DFT results

BrScSe (space group #59) was studied in DFT (r2SCAN), where its band gap Eg neglecting spin-orbit coupling (r2SCAN) equals 1.79 eV.
Ag4Ga3Sr2Zn (space group #115) was studied in DFT (r2SCAN), where its interband ε2 at 0.5 eV equals 75, its interband ε2 at 0.75 eV equals 44, its interband ε2 at 1 eV equals 34, its interband ε2 at 1.25 eV equals 25, its interband ε2 at 1.5 eV equals 22 and its interband ε2 at 2 eV equals 12.
Ca2Ga3MgRh4 (space group #115) was studied in DFT (r2SCAN), where its ρλ product along the least favorable axis equals 39.9 ×10⁻¹⁶ Ω m².
Mn2Rh4GaAl (space group P4/mmm) was studied in DFT (r2SCAN), where its ρλ product along the least favorable axis equals 14.6 ×10⁻¹⁶ Ω m².
Within DFT (r2SCAN), CoCrIr2 (space group #63) is found to have a TC of 1360 K, a MFA critical temperature Tc of 1640 K, a Curie–Weiss temperature of -832 K and a magnon energy bandwidth of 556 meV.
C19H16BrOP (space group #4) was studied in r²SCAN+rVV10 shifted to the HSE06 gap, where its energy at which direct absorption first reaches 1 per micrometre equals 4.15 eV, its calculated E_onset − Eg equals 0.00 eV, its energy at which direct absorption first reaches 10 per micrometre equals 4.17 eV, its α_dir(589 nm) equals 0.00 per μm and its ideal solar cell efficiency for a 0.5 μm thick absorber with direct absorption only equals 0.0 %.
Within DFT (r2SCAN), NPtZr3 (space group #63) is found to have a color coordinate L* of 78, a CIELAB a* of -2, a CIE 1976 b* coordinate of 6 and a chroma in the CIE L*a*b* colour space of 7.
Within DFT (r2SCAN), Sc2Ru2In (space group Immm) is found to have a width of the hyperbolic region of 0.00 eV and a mean interband ε″ (800–2500 nm) of 31.
BiCZr3 (space group #63) was studied in DFT (r2SCAN), where its color coordinate L* equals 72, its CIELAB a* equals 4, its CIE 1976 b* coordinate equals 4 and its chroma in the CIE L*a*b* colour space equals 6.
CoPd2Sn4 (space group #166) was studied in DFT (r2SCAN), where its size of the spin moment per cobalt atom with spin-orbit interaction included equals 1.14 Bohr magnetons.
H6LiMg2Re (space group #166) was studied in DFT (r2SCAN), where its convex hull distance ΔE_hull equals 62 meV atom⁻¹, its cohesive energy per atom equals 2.92 eV per atom, its D_calc equals 4.23 g/cm^3 and its energy of formation including the spin-orbit interaction equals -0.259 eV per atom.
Br6GeHgRb2 (space group #148) was studied in r²SCAN+rVV10, where its energy offset between the first and second valence bands equals 1.25 eV.
Within r²SCAN+U, Cr3Nb(PO4)6 (space group R3) is found to have a D_calc of 3.13 g/cm^3.
Ca2CrNbO6 (space group #14) was studied in hybrid DFT (HSE06), where its calculated band gap Eg equals 3.68 eV.
O6Rb2Sr2U (space group #12) was studied in DFT (r2SCAN), where its convex hull distance ΔE_hull equals 13 meV atom⁻¹, its cohesive energy per atom equals 5.39 eV per atom, its D_calc equals 5.08 g/cm^3 and its energy of formation including the spin-orbit interaction equals -2.901 eV per atom.
Mg6PtAu5 (space group Immm) was studied in DFT (r2SCAN), where its average Mg Bader charge equals 1.62 e, its average Pt Bader charge equals -1.98 e and its average Au Bader charge equals -1.55 e.
Within hybrid DFT (HSE06), NaNdSiS4 (space group P21/m) (remark: 4f levels left out) is found to have a calculated direct band gap of 3.50 eV.
Within DFT (r2SCAN), CSe3V3 (space group #11) is found to have a density of electronic states at εF of 0.28 per eV per atom.
AgInPdZr (space group #216) was studied in DFT (r2SCAN), where its C_abs/V of a small sphere in water (400–700 nm) equals 14 μm²/μm³ and its C_abs/V of a small sphere in water (700–1350 nm) equals 5.8 μm²/μm³.
Within DFT (r2SCAN), AuGaOY4 (space group #63) is found to have an atomic volume of 22.8 Å³ per atom.
When S2Sb2Se (alloy, Pnma) is measured, the band gap is 1.42 eV (film, optical transmission). S2Sb2Se (space group #12) was studied in DFT (r2SCAN), where its band gap Eg neglecting spin-orbit coupling (r2SCAN) equals 1.12 eV.
Within r²SCAN+rVV10, Ge2Se2SnTe (space group #36) is found to have a ΔHf of -0.18 eV per atom.
Within DFT (r2SCAN), GaPdY2 (space group #11) (remark: metallic, and in good metals electrons carry most of the heat) is found to have a Pugh's ductility index (B/G) of 3.03, a longitudinal elastic wave velocity (vl) of 4.10 km/s, a speed of sound (transverse waves) of 1.96 km/s, an average elastic wave velocity vm of 2.20 km/s, a Debye temperature (ΘD) of 230 K and a minimum lattice thermal conductivity of 0.55 W/(m K).
EuI2·2H2O (space group C2/c) was studied in hybrid DFT (HSE06), where its calculated direct band gap equals 3.58 eV and its calculated band gap with SOC equals 3.27 eV.